First-principles data

VASP (PBEsol with hybrid band edges) run on Be-doped GaAs (10^20.35 cm⁻³) grown at 900 °C with an anion share of 0.7 (remark: in holes, at the solubility limit) finished: log₁₀ of the upper limit on doping in cm⁻³ = 20.26
LDA run on YAlO3 (Pnma) finished: net spin moment = 0.0 μ_B/atom
r2SCAN run on Dy3Ag4Ge4 (Immm) finished: mean atomic volume = 20 A^3/atom
r²SCAN+rVV10 run on BeSbF5 (P4/n) finished: EST (hole) = 1.53 eV, depth of the in-gap state of the self-trapped hole = 3.46 eV
r²SCAN+rVV10 run on 4H-lead diiodide(0001) surface finished: γ_surf = 0.1 J/m2
PBEsol run on GaInPAs on Ge at +1% strain, cation first, with Ga–Sn pairs finished: magnitude of the barrier strain = 0.590 %
r²SCAN+rVV10 run on KInZr2O6 (P-1) finished: net spin moment = 0.0 μ_B/atom
r2SCAN run on MgPt2Si (P63/mmc) finished: theoretical density = 11.57 g/cm^3, E_coh = 5.23 eV/atom, total density of states (TDOS) at EF = 0.32 per eV per atom
PBE run on Ba2Pt(331) surface (Fm-3m) finished: WF = 2.3 eV
r²SCAN+rVV10 run on Tl2Zn3Se4 (Amm2) finished: theoretical density = 6.68 g/cm^3, E_coh = 2.93 eV/atom
Quantum ESPRESSO (ultrasoft) run on Ir (substrate)/Co3/Cu2 (cap) finished: work function Φ = 4.66 eV, capping-layer work of separation W_sep = 3.75 J/m2
r²SCAN+rVV10 run on IrB2 (iridium diboride) (R-3m) finished: ΔHf = 0.0 eV/atom
r2SCAN run on CaFe2O4-type monocalcium gallate finished: computed E_gap = 4.1 eV
VASP (PBEsol) run on 3C-SiC:Ga ([Ga] = 10^18.05 cm⁻³, growth temperature 2100 °C, anion share 1) (remark: in holes, at the solubility limit) finished: log₁₀ of the upper limit on doping in cm⁻³ = 19.22
PET-MAD corrected by r²SCAN, by classical dynamics run on PbBiO(PO4) (P-1) (remark: an upper limit) finished: log10 of the O tracer diffusion coefficient (or its upper bound) at 1200 K with 2% O vacancies, from MD with a DFT-corrected potential = -8.41 cm²/s, base-10 logarithm of the partial ionic conductivity of oxygen at 1200 K with 2% of O sites unoccupied (value or upper bound) = -3.04 log₁₀ of S/cm
r2SCAN run on Ba(BrO3)2 (barium bromate) (C2/c) finished: mean atomic volume = 18 A^3/atom [experimental value: volume 17.99 Å³/atom (diffraction)]
PBEsol run on SmNiGe (Pnma) (remark: 4f levels left out) finished: computed E_gap = 0.0 eV
r2SCAN run on YHfSi (I4/mmm) finished: computed E_gap = 0.0 eV
r2SCAN run on Hf(SeO3)2 (hafnium(IV) selenite) (Pa-3) finished: mean atomic volume = 18 A^3/atom
optB88-vdW run on ZrSiTe (zirconium silicon telluride) (P4/nmm) finished: computed E_gap = 0.0 eV
r2SCAN run on K4O(SO4) (C2) finished: ΔHf = -1.7 eV/atom
an estimate of Ce³⁺'s light (PBEsol ΔSCF and a learned potential's force constants, scaled to measurement) run on SrAl2Se4 (Cccm) finished: estimated Ce³⁺ 5d–4f photoluminescence (PL) energy = 3.03 eV
a learned potential, on a structure that the potential relaxed and DFT didn't run on Ag3Al3P4O16 (P-1) finished: volume of the MLFF-optimized structure without DFT optimization = 11.13 A^3/atom, energy of formation ΔEf from a machine-learned interatomic potential at the geometry optimized with that potential rather than DFT = -2.415 eV/atom, MLP-predicted formation energy with respect to competing phases for a structure relaxed by the MLP only, without DFT = 67 meV per atom
VASP (PBEsol) run on Be-doped BP (10^19.45 cm⁻³) grown at 1100 °C with an anion share of 0.6 finished: log₁₀(p/cm⁻³) = 19.45, log₁₀(solubility/cm⁻³) = 19.40, solute supersaturation Δμ = 0.0202 eV